r2SCAN gives CaSc<sub>2</sub>Ni<sub>3</sub> (No. 123) a volume per atom of 16.9 A^3/atom.

revTPSS predicts that MoRu<sub>5</sub>Al<sub>4</sub> (No. 123) has a volume per atom of 13.5 A^3/atom.

LDA gives CaIn<sub>2</sub>Te<sub>4</sub> (No. 66) a volume per atom of 32.4 A^3/atom.

SevenNet-0 (machine-learned potential) predicts that Li<sub>3</sub>PS<sub>4</sub> (lithium tetrathiophosphate) (No. 215) has a volume per atom of 26.8 A^3/atom.

PBEsol predicts that RbLiSnCl6 (P312) has a volume per atom of 29.5 A^3/atom.

SevenNet-0 (machine-learned potential) predicts that Mg<sub>3</sub>AgGa<sub>2</sub>Al<sub>3</sub> (No. 189) has a volume per atom of 18.9 A^3/atom.

r2SCAN predicts that PdZn (No. 198) has a volume per atom of 14.4 A^3/atom. In experiments on PdZn (P4/mmm), the volume is 14.06 Å³/atom (diffraction).

LDA predicts that LiZrNO (P-6m2) has a volume per atom of 11.7 A^3/atom.